{"compound": "Ga4SeS3", "space_group": "Cmmm", "method": "optPBE-vdW", "density of electronic states g(E) within roughly 0.2 eV on either side of the Fermi level [states/eV per atom]": 0.416}
{"compound": "Cd₂HfZrN₄", "space_group": "Cmmm, no. 65", "method": "GGA-PBEsol", "atomic volume [Å^3/atom]": 12.2}
{"compound": "CuHf", "space_group": "Pm3̄m, no. 221", "method": "r²SCAN", "remark": "without LO-TO splitting", "top zone-centre optical mode [1/cm]": 146}
{"compound": "zinc blende CdSe", "space_group": "F4̄3m, no. 216", "system": "(110) in-plane biaxial strain of +1.6%", "method": "PET-OMAD-S (machine-learned potential)", "atomic volume [Å^3/atom]": 28.6, "experiment": "unstrained CdSe (P63mc): volume 28.05 Å³/atom (diffraction)"}
{"compound": "Nb₂CoIrPt₈", "space_group": "P4̄m2, no. 115", "method": "GGA-PBEsol", "calculated band gap [eV]": 0.00}
{"compound": "ZrTiO₄", "space_group": "Pmmm, no. 47", "method": "rSCAN", "remark": "doubtful", "conduction-band effective mass [m_e]": 0.95}
{"compound": "Hf₄N₃", "space_group": "C2/m, no. 12", "method": "r²SCAN", "elastic-constant Debye temperature TD [K]": 428.1}
{"compound": "RbAg2TlSe2", "space_group": "P-3m1", "method": "GAM", "remark": "doubtful: the gap is so narrow that the bands may be inverted", "hole effective mass (harmonic mean over directions) [m_e]": 0.609}
{"compound": "Nb2Si5C4Ge3", "space_group": "R3m", "system": "at 1 GPa", "method": "GGA-PBEsol", "calculated band gap [eV]": 0.00}
{"compound": "K₄LiCuAsBi", "space_group": "Cm, no. 8", "method": "GGA-PBEsol", "ΔHf [eV atom⁻¹]": -0.35}
{"compound": "Li₂MgHgF₆", "space_group": "P4/mmm, no. 123", "method": "r²SCAN+D4", "remark": "doubtful: it includes the strain energy of another functional's geometry", "ΔHf [eV atom⁻¹]": -2.52}
{"compound": "Ag₆Cu", "space_group": "R3̄, no. 148", "method": "EAM (force field)", "single-crystal elastic constant C44 [GPa]": 29.02, "ν (Hill average)": 0.364, "isotropic aggregate VP [km s⁻¹]": 3.934, "polycrystalline shear wave velocity [km s⁻¹]": 1.817, "elastic-constant Debye temperature TD [K]": 239.4}
{"compound": "Sn₂Ge₁₁Si", "space_group": "R3m, no. 160", "method": "GGA-PBEsol", "remark": "doubtful", "density of electronic states g(E) within roughly 0.4 eV on either side of the Fermi level [states/eV per atom]": 0.147}
{"compound": "MoZrTi2O8", "space_group": "P422", "system": "at 1.5 GPa", "method": "r²SCAN", "a-axis length [Å]": 4.994, "c-axis length [Å]": 4.873, "volumetric mass density [g/cm3]": 5.615, "average nearest-neighbor distance ⟨dNN⟩ [Å]": 1.934, "shortest O–X distance (X in the first shell) [Å]": 1.889, "longest O–X distance (X = first-shell neighbor) [Å]": 1.889}
{"compound": "Al₅N₂P₂Bi", "space_group": "I4̄m2, no. 119", "method": "LDA", "remark": "doubtful", "density of electronic states g(E) within roughly 0.2 eV on either side of the Fermi level [states/eV per atom]": 0.277}
{"compound": "Ba₂InTe₄", "space_group": "P2₁/m, no. 11", "system": "(001) in-plane biaxial strain of +1%", "method": "GGA-PBEsol", "atomic volume [Å^3/atom]": 36.9}
{"compound": "Sn2TaSe4Te2", "space_group": "P3m1", "method": "rev-vdW-DF2", "ΔHf [eV atom⁻¹]": -0.18}
{"compound": "Au₃Ag₄", "space_group": "Immm, no. 71", "system": "ε_[100] = +0.75%, uniaxial", "method": "EAM (force field)", "atomic volume [Å^3/atom]": 16.8}
{"compound": "GeBr₂", "space_group": "P6₃mc, no. 186", "method": "rev-vdW-DF2", "conduction-band effective mass [m_e]": 0.36}
{"compound": "In₂SnSe", "space_group": "Pmm2, no. 25", "method": "r²SCAN", "relative energy E_rel (reference: I4̄2d ordering) [meV/atom]": 32.26}
{"compound": "C₁₀H₁₀Br₄", "space_group": "P2₁/c, no. 14", "method": "GAM", "calculated smallest direct gap [eV]": 2.966}
{"compound": "In₆AlAs₆P", "space_group": "R3m, no. 160", "system": "(0001) in-plane biaxial strain of -3%", "method": "HSE", "atomic volume [Å^3/atom]": 26.0}
{"compound": "Al₂H₂FBr₃", "space_group": "P3m1, no. 156", "method": "rev-vdW-DF2", "atomic volume [Å^3/atom]": 15.6}
{"compound": "MnZr₃O₄F₆", "space_group": "Fm3̄m, no. 225", "method": "PBE+U", "ΔHf [eV atom⁻¹]": -3.71}
{"compound": "Cr₃Co", "space_group": "Pm3̄n, no. 223", "method": "PET-OMat-S (machine-learned potential)", "remark": "without LO-TO splitting", "top zone-centre optical mode [1/cm]": 277}
{"compound": "HfMn₂AsP", "space_group": "P4/nmm, no. 129", "method": "GGA-PBEsol", "atomic volume [Å^3/atom]": 13.7}
{"compound": "CoPtAuAgSn₄", "space_group": "Cm, no. 8", "method": "r²SCAN", "ΔHf [eV atom⁻¹]": -0.14}
{"compound": "FeCoZn", "space_group": "P3m1", "method": "GGA-PBEsol", "density of electronic states g(E) within roughly 0.2 eV on either side of the Fermi level [states/eV per atom]": 0.972, "spin polarization ratio near the Fermi energy [%]": -56.58, "largest local magnetic moment (spin contribution) [μ_B]": 2.501}
{"compound": "Sr₃Ga₃Si₂SbO₁₄", "space_group": "P321, no. 150", "system": "keeping the Ba₃Ga₃Si₂SbO₁₄ lattice", "method": "r²SCAN", "median photon energy of the optical transitions [eV]": 10.70}
{"compound": "MnFe₃B₄", "space_group": "Pmm2, no. 25", "method": "PET-OMat-S (machine-learned potential)", "minimum optical phonon frequency ω_min at the Γ point (imaginary modes negative) [1/cm]": 185.7}
{"compound": "MgZn₂Cl₆", "space_group": "C2/m, no. 12", "system": "(001) in-plane biaxial strain of -1.5%", "method": "rVV10", "strain energy [meV/atom]": 1.670, "mean in-plane stress σ∥ (positive = tensile) [GPa]": -0.820}
{"compound": "delafossite CuInO2", "space_group": "R-3m", "method": "LDA", "minimum optical phonon frequency ω_min at the Γ point (imaginary modes negative) [1/cm]": 119.6}